Calculated properties

Compound  Symmetry  System  Theory  Remark  Magnetization M [μB per atom]  experimental value
NbCo2  P63/mmc  -  r²SCAN  -  1.28  -
ScHf3Pt2  -  (110)-cut slab, ~8 Å thick, indexed on the ordered crystal's axes, outermost Sc replaced by Ti  GGA-PBEsol  -  0.10  -
MoRu2  -  (0001)-cut slab, approximately 13 Å thick, with Fe on the outermost Ru sites  GGA-PBEsol  -  0.83  -
MnFe3Co  Imm2  (010) surface, 3.5 Å film  GGA-PBEsol  -  2.62  -
DyNbO4  C2/c  -  HISS  -  0.83  -
NiPSe3  R-3  2D slab, 1L  TM  not the ground state  0.40  -
LaCeNi2Bi2  P-4m2  -  PBEsol+SOC  -  0.13  -
RuRh2Co  P4/mmm  -  LDA  -  0.40  -
Na2US3  C2/m  (010) facet, 5.9 Å thin film  HSE  -  0.33  -
MnAu3  P63/mmc  (0001) surface, 9.4 Å film  HSE  not the ground state  1.23  -
PbFCl-type DyOCl  -  -  PBE0  -  1.67  saturation moment per atom 3.067 μB (tetragonal PbFCl-type, single crystal, in a saturating field, along a, 2 K, magnetometry)
Co2PtNiCu4  P3m1  -  r2SCAN+rVV10  -  0.50  -